Simulation summary

PBE gives zinc-blende zirconium(IV) carbide (space group F-43m, No. 216) a volume of 16.5 Å³/atom. Measurements on ZrC (Fm-3m) find a volume of 12.98 Å³/atom (298 K, diffraction).
r2SCAN predicts that Si11C (space group Cm) has a calculated band gap of 0.00 eV.
vdW-DF-cx predicts that SnSi2O6 (space group C2, No. 5) (remark: doubtful: it includes the strain energy of another functional's geometry) has an energy of formation of -2.29 eV/atom.
LDA predicts that TaW3S8 (space group Pmm2, No. 25) (under 8 GPa) has a density of states within about 0.4 eV of the Fermi level of 0.214 states/eV per atom.
PBE predicts that PbSbAsO6 (space group P312, No. 149) (under biaxial strain of +2% in the (0001) plane, other dimensions fixed) has a static permittivity of 23.3.
r2SCAN gives WCrO6 (space group P4/mmm, No. 123) ((001) biaxial strain, ε = -2%) a volume of 12.3 Å³/atom.
PBEsol gives α-germanium(II) telluride (space group R3m, No. 160) ((11-20) biaxial strain, ε = -1.5%) a volume of 25.6 Å³/atom. Experimentally, unstrained GeTe (Fm-3m) has a volume of 26.81 Å³/atom (diffraction).
HSE06@PBE gives Pb2MoO5 (lead oxymolybdate) (space group C2/m, No. 12) (+2% strain along the [010] axis, no transverse cell relaxation) a calculated smallest direct gap of 4.316 eV.
PBEsol predicts that HgZnPI (space group Pmm2, No. 25) ((001) biaxial strain, ε = -2%) has a volume of 27.5 Å³/atom.
MS2 gives PdNi3Ge2Si2 (space group Pm, No. 6) a density of states within about 0.2 eV of the Fermi level of 0.265 states/eV per atom.
PBE gives Sn2Pb7Si (space group R3m) an energy of formation of 0.27 eV/atom.
PBE+U gives perovskite sodium trifluoromanganate a volume of 13.3 Å³/atom. Experiment gives it a volume of 12.76 Å³/atom (diffraction).
HSE06 predicts that GaTiTaO6 (space group P4_2nm, No. 102) has a calculated band gap of 3.38 eV.
GFN1-xTB (tight binding) predicts that zinc-blende Si0.5Ge0.5 (space group F-43m, No. 216) has a volume of 23.1 Å³/atom.
PET-OMat-S (machine-learned potential) predicts that Y2Ni2SiTe (space group R3m, No. 160) has a bulk modulus of 85 GPa.
MACE-MPA-0+D3(BJ) (machine-learned potential) gives ScHO2 (space group P2_1/m, No. 11) an energy of formation of -2.81 eV/atom. Measurements on ScHO2 (orthorhombic) find a formation enthalpy of -1093.3 kJ/mol (298 K).
PBE predicts that InGaNAs (space group P3m1, No. 156) (+1.2% [1-100] uniaxial strain) (remark: doubtful: it includes the strain energy of another functional's geometry) has an energy relative to the unstrained cell of -1.969 meV/atom.
PET-OMat-S (machine-learned potential) gives MnFeCo2 (space group P4/mmm, No. 123) (remark: without LO-TO splitting) a top optical phonon of 299 cm-1.
r2SCAN gives Gd2Pd2Pb (space group P4/mbm, No. 127) a density of states within about 0.2 eV of the Fermi level of 0.502 states/eV per atom, a spin polarisation near the Fermi level of 23.88 % and a largest spin moment on one atom of 6.850 μB.
PBE gives Co2NiSi6 (space group Fmmm, No. 69) a density of states within about 0.4 eV of the Fermi level of 0.278 states/eV per atom.
r2SCAN predicts that ordered Ge0.9Si0.1 (space group R3m, No. 160) has a hole mass (harmonic mean over directions) of 0.072 m_e.
PBEsol predicts that γ′-TaCo3 has an elastic constant C44 of 191.8 GPa.
PBE predicts that TaC (tantalum(IV) carbide) (space group P3m1, No. 156) has a volume of 14.1 Å³/atom. In experiments on TaC (Fm-3m), the volume is 11.04 Å³/atom (diffraction).
PBEsol gives an atomically thin sheet of SnSSe a mean in-plane Young's modulus of the sheet of 65.45 N/m.